Computed values

PET-MAD-S 1.6 (machine-learned potential) run on W5V3 (space group Im-3m) finished: bulk modulus K = 214 GPa
r2SCAN run on MgSO4 (space group Cmcm), at 7.5 GPa finished: bulk modulus K = 116 GPa [experiment: MgSO4 (Cmcm): bulk modulus 64.11 GPa (neutron powder diffraction to 6.4 GPa at room temperature)]